Computed values

When Bi2O2(C4O4) in C2/m is calculated with r2SCAN+rVV10, the total magnetic moment per atom is 0.00 Bohr magnetons per atom.
We ran DFT (r2SCAN) on TiNbMoAl3Si3 in Fdd2 and found that its total magnetic moment per atom is 0.00 Bohr magnetons per atom.
When BaBeSi in P4/nmm is calculated with DFT (r2SCAN), the volume per atom is 27.4 Å3/atom.
When Pt7RhO15F in R3 is calculated with B3LYP, the crystal density is 11.73 g/cm³.
When a (011)-oriented InSbS4 surface in P2/m is calculated with r2SCAN+rVV10, the surface energy γ is 0.35 J/m².
When Hf10Sn2Sb6O in C2 (no spin) is calculated with DFT (r2SCAN), the volume per atom is 21.1 Å3/atom.
We ran DFT (r2SCAN) on RhGe in Pm-3m and found that its formation energy is -0.25 eV per atom. In experiments on RhGe (Pnma), the formation enthalpy is -113.8 kJ/mol, or -0.5897 eV/atom (direct synthesis calorimetry).
We ran hybrid DFT (HSE06) on BiMg3Al5Te9 in P1 and found that its computed band gap E_g is 2.00 eV.